Computed values

1. tetragonal LiNbIrAl in P-42m, no. 111: r²SCAN D_calc 8.973 g/cc, average nearest-neighbor distance 2.616 Å, unit-cell parameter a 6.236 Å, c 6.073 Å
2. rhombohedral Bi2Se2Te in R3m, no. 160, +3% (0001) biaxial strain: rev-vdW-DF2 volume per atom 31.5 Å³/atom [experiment: unstrained Bi2Se2Te (R-3m): volume 29.43 Å³/atom (diffraction)]
3. monoclinic Zn2Ge3 in C2/m, no. 12: PBEsol D_calc 6.747 g/cc, average nearest-neighbor distance 2.604 Å, unit-cell parameter a 5.671 Å, lattice constant b 4.782 Å, c 6.329 Å, β (conventional cell) 90.93 degrees
4. Pd2Cd in P63/mmc: PET-OMat-S (machine-learned potential) heat of formation -0.28 eV/atom
5. orthorhombic HfTa3Zr4 in Cmmm, no. 65: MACE-MPA-0 (machine-learned potential) bulk modulus B_0 93 GPa
6. orthorhombic TaFeN4 in P21212, no. 18: HSE06 density of states within about 0.4 eV of the Fermi energy 0.301 states/eV per atom
7. tetragonal Nb2CoIrNi8 in P-4m2, no. 115, -1.6% [100] uniaxial strain: optPBE-vdW total magnetic moment per atom 0.23 μB/atom
8. rock salt mercury monoxide in Fm-3m, no. 225: r2SCAN-L calculated band-gap energy 0.00 eV [experiment: HgO (Pnma): band gap 2.19 eV (photoconductivity)]
9. tetragonal La2MnRu3As4 in P-4m2, no. 115: SevenNet-0 (machine-learned potential) (remark: without LO-TO splitting) top zone-centre optical mode 198 cm^-1
10. tetragonal Ni6CuAgGa4 in I4/mmm, no. 139: r²SCAN D_calc 9.202 g/cc, average nearest-neighbor distance 2.462 Å, unit-cell parameter a 4.018 Å, c 17.94 Å, ⟨d⟩ from the Ga site to its 8 NNs 2.460 Å
11. tetragonal MgBi2O6 in P42/mnm, no. 136: MACE-MPA-0 (machine-learned potential) volume per atom 13.4 Å³/atom
12. orthorhombic Co4RhNiAl6 in Imm2, no. 44: PBEsol volume per atom 11.7 Å³/atom
13. ZnS in P3m1: PBEsol (remark: without LO-TO splitting) top zone-centre optical mode 339 cm^-1 [experiment: ZnS (F-43m): highest zone-centre phonon 277 cm⁻¹ (Raman scattering at room temperature)]
14. scheelite-type potassium tetraoxotechnetate(VII), -1.6% (001) biaxial strain: HSE06 calculated smallest direct gap 4.791 eV
15. orthorhombic Pb4Sn3S7 in Imm2, no. 44, -4.5% [100] uniaxial strain: HSE12 volume per atom 25.2 Å³/atom
16. rhombohedral Rb3K2CuAsP in R-3m, no. 166, ordered, space group R-3m, 0% unlike pairs: LDA (remark: doubtful: it includes the strain energy of another functional's geometry) relative energy vs. R3m ordering 0.577 meV atom⁻¹
17. tetragonal MgZn7S8 in I-42m, no. 121: PET-OMat-S+D3(BJ) (machine-learned potential) G_VRH 30.68 GPa, E_Hill 80.81 GPa, elastic constant C11 97.83 GPa, elastic constant C12 61.39 GPa, elastic constant C13 61.16 GPa, elastic constant C33 98.44 GPa
18. V8N in P42/mnm: optB88-vdW density of states within about 0.4 eV of the Fermi energy 1.053 states/eV per atom
19. rhombohedral InCuO in R-3m, no. 166: PBEsol (remark: doubtful: the average over energy may be far from the value at the Fermi level itself, and can even change the other way) density of states within about 0.4 eV of the Fermi energy 0.233 states/eV per atom
20. cubic LaC2 (lanthanum carbide) in Fm-3m, no. 225: PBEsol heat of formation 1.89 eV/atom [experiment: LaC2 (I4/mmm): formation enthalpy -17 kcal/mol (298 K)]
21. tetragonal MgHg2ZnTe4 in I-4, no. 82: PBEsol G_VRH 15.24 GPa, E_Hill 40.79 GPa, elastic constant C11 53.79 GPa, elastic constant C12 35.75 GPa, elastic constant C13 36.07 GPa
22. ScAgLiAl in F-43m: r²SCAN bulk modulus B_0 81 GPa
23. Mn2RuGa in P4/mmm, at 4 GPa: TM total magnetic moment per atom 0.00 μB/atom [experiment: Mn2RuGa (C1b, F-43m): saturation moment per atom 0.1 μB (cubic film)]
24. trigonal In6N5As in P31m, no. 157, -2.4% [11-20] uniaxial strain: vdW-DF-cx calculated band-gap energy 0.00 eV